According to DFT-PBE, CsCeCuTe₃ (Cmcm, No. 63) has a cell volume per atom of 37.0 Å3/atom.

According to DFT-r2SCAN, NbAuGe (Pnma) has a cell volume per atom of 17.1 Å3/atom.

According to r²SCAN+D4, (PBr₃)(POCl₃) (P1̄, No. 2) has a cell volume per atom of 28.9 Å3/atom.

In experiments on CoCl2 (R-3m), the volume is 21.09 Å³/atom (diffraction). According to DFT-PBE, CoCl2 (R-3m) has a cell volume per atom of 24.2 Å3/atom.

At the DFT-r2SCAN level, ThAgSi (P6₃/mmc, No. 194) shows a cell volume per atom of 22.4 Å3/atom.

Experimentally, KEuPO4 (Pnma) has a volume of 14.10 Å³/atom (diffraction). At the r²SCAN+rVV10 level, KEuPO₄ (P2₁/m, No. 11) shows a cell volume per atom of 15.6 Å3/atom.

According to HSEsol, Na₂TeBr₆ (P3̄1m, No. 162) has a cell volume per atom of 33.5 Å3/atom.

At the DFT-r2SCAN level, CaPt₂Al (P6₃/mmc, No. 194) shows a cell volume per atom of 19.3 Å3/atom.